Computed values

We ran DFT (PBEsol) on a silver dopant on an aluminum site in AlZn (P-6m2, #187) (1 of 18 replaced) (remark: doubtful) and found that its average DOS within approximately ±0.4 eV of the Fermi level is 0.334 states/eV per atom.
When IrPt<sub>4</sub> (I4/m, #87) is calculated with DFT-LDA (remark: doubtful: it includes the strain energy of another functional's geometry), the heat of formation is 0.10 eV atom⁻¹.
Measurements on CdTe (zinc blende, F-43m) find an electron affinity of 4.28 eV (300 K). We ran HSE06@PBE on a (110) slab of zinc blende CdTe (film thickness 6.9 Å) and found that its electron affinity (EA) is 3.45 eV.
We ran PBE+D3(BJ) on a neutral In vacancy (next to 4 As) in In2GaAs2Sb (P3m1) (24-atom cell) and found that its average DOS within approximately ±0.4 eV of the Fermi level is 0.350 states/eV per atom.
When a nanosheet of MoPtS<sub>3</sub>Se (Pm, #6) (2 ML) is calculated with rVV10, the cleavage energy is 0.44 J/m2.
We ran DFT (r2SCAN) on a bismuth dopant on a selenium site in a sheet of WSSe (25% Bi substitution) and found that its out-of-plane distance between the outermost atoms is 3.736 Å, its mean distance between the dopant and its 3 nearest neighbours is 2.877 Å and its change in the in-plane area per atom is 0.435 %.
We ran DFT (PBEsol) on a (100) slab of In<sub>3</sub>P<sub>2</sub>Sb (I-4m2, #119) (film thickness 6.5 Å) and found that its surface energy per unit area is 0.61 J/m2.
When Si<sub>3</sub>C<sub>5</sub> (P3m1, #156) is calculated with GFN1-xTB (tight binding), the alloy formation energy referenced to the P63/mmc phases of carbon and silicon is 519.4 meV/atom.
When the (010) surface of Ni2AlAs (Pmc21) (5.6 Å film) is calculated with MACE-MPA-0 (machine-learned potential), the surface energy per unit area is 0.76 J/m2.
We ran DFT (r2SCAN) on Janus PtSSe (remark: doubtful: it includes the strain energy of another functional's geometry) and found that its heat of formation is -0.41 eV atom⁻¹.
We ran DFT (PBEsol) on the (100) surface of SnGeSi (Imm2) (8.3 Å film, hydrogen-capped) and found that its nucleus-to-nucleus film thickness excluding hydrogen atoms is 6.341 Å and its closest contact distance among atoms other than hydrogen is 2.344 Å.
When Zn2SiGeP4 (I-4) is calculated with DFT-LDA, the effective mass of electrons is 0.56 m₀.
We ran rSCAN on a (100) slab of TaAs<sub>2</sub> (C2/m, #12) (film thickness 12.3 Å) (remark: doubtful: it includes the strain energy of another functional's geometry) and found that its surface energy per unit area is 1.62 J/m2.
When NbGa<sub>3</sub> (I4/mmm, #139) is calculated with MACE-MPA-0 (machine-learned potential), the heat of formation is -0.31 eV atom⁻¹.
We ran DFT-LDA on K<sub>4</sub>Ag<sub>2</sub>SbBi (Amm2, #38) and found that its orientationally averaged effective hole mass (harmonic average) is 1.217 m₀.
We ran PET-OMat-S (machine-learned potential) on FePt<sub>2</sub>Ni (Pmmm, #47) (remark: without LO-TO splitting) and found that its ω<sub>max</sub>(Γ) is 243 cm⁻¹.
When a tin dopant on a titanium site (next to 6 N) in Ti<sub>3</sub>CN<sub>2</sub> (P-3m1, #164) (1 of 12 replaced) is calculated with DFT (r2SCAN), the average DOS within approximately ±0.4 eV of the Fermi level is 0.389 states/eV per atom.
We ran DFT (PBE) on a lead dopant on a gallium site (site 3 of 3) in In<sub>2</sub>Ga<sub>3</sub>P<sub>5</sub> (Cm, #8) (16.7% Pb substitution) and found that its a is 13.56 Å, its lattice constant b is 4.087 Å, its c-axis length is 9.991 Å, its mean distance between the dopant and its 4 nearest neighbours is 2.709 Å and its lattice volume change on a per-atom basis is 5.001 %.
We ran DFT (r2SCAN) on a neutral Si vacancy (next to 4 Si and 4 Zr) in ZrSi2 (Cmcm) (30-atom cell) and found that its average DOS within approximately ±0.4 eV of the Fermi level is 0.235 states/eV per atom.
We ran PET-OMat-S (machine-learned potential) on In2CTe (R3m) and found that its lowest Γ-point phonon frequency excluding acoustic modes (imaginary reported as negative) is 53.49 cm⁻¹.
In experiments on bulk ZrN (Fm-3m), the band gap is 0 eV (a metal, no gap). When a (110) slab of cubic ZrN (film thickness 9.7 Å) is calculated with DFT-LDA, the computed energy gap is 0.00 eV.
We ran DFT-LDA on a nanosheet of BiInSe<sub>3</sub> (at an in-plane biaxial strain of -0.8%) (remark: doubtful) and found that its ionization energy is 6.30 eV.
We ran SevenNet-l3i5 (machine-learned potential) on IrPdGe (P4/nmm, #129) (remark: doubtful: the cell is unstable against strain in DFT) and found that its Hill-averaged shear modulus G<sub>H</sub> is 18.04 GPa, its aggregate Young's modulus Y (VRH) is 51.93 GPa, its elastic tensor component C<sub>11</sub> is 170.6 GPa, its elastic tensor component C<sub>12</sub> is 100.1 GPa, its elastic tensor component C<sub>13</sub> is 124.7 GPa and its elastic tensor component C<sub>33</sub> is 296.5 GPa.
We ran rigid-ion Morse (force field) on MgZnO<sub>2</sub> (P4/mmm, #123) and found that its volume is 9.3 Å3/atom.
When CdMgZn<sub>4</sub>O<sub>6</sub> (R3, #146) is calculated with HSE06@PBE, the computed energy gap is 2.61 eV.
We ran PET-MAD-S 1.6 (machine-learned potential) on a (100) slab of WMoSi<sub>4</sub> (C2/m, #12) (film thickness 3.9 Å) and found that its surface energy per unit area is 2.09 J/m2.
We ran DFT (PBE) on a neutral As-on-Ga antisite (next to 1 As and 3 Sb) in CuPt-ordered Ga2AsSb (R3m) (28-atom cell) and found that its average outward relaxation of the first-neighbor shell around the defect is 0.114 Å and its maximum host-atom displacement is 0.298 Å.
When PbSnTe2 (R-3m) is calculated with hybrid DFT (HSE06), the computed largest gap near E<sub>F</sub> is 0.738 eV and the computed gap between the highest occupied and lowest unoccupied levels is 0.738 eV.
When MoWS4 (alloy, P63/mmc) is measured, the band gap is 2.2 eV (1 layer, 300 K, scanning tunnelling spectroscopy). We ran hybrid DFT (HSE06) on a sheet of MoWS4 (C2/m) (1 layer) and found that its computed energy gap is 2.32 eV.
When Si<sub>7</sub>C (R3, #146) is calculated with TPSS, the average DOS within approximately ±0.4 eV of the Fermi level is 0.129 states/eV per atom.
We ran DFT (PBEsol) on a (001) slab of Ba<sub>2</sub>TiO<sub>4</sub> (I4/mmm, #139) (film thickness 6.7 Å) (remark: doubtful: it includes the strain energy of another functional's geometry) and found that its surface energy per unit area is 0.43 J/m2.
Experiment gives bulk Ga0.5In0.5P (alloy, F-43m) a band gap of 1.98 eV. When the (100) surface of InGaP2 (Pmn21) (8.1 Å film) is calculated with HSE06@PBE, the computed minimum direct band gap is 2.396 eV.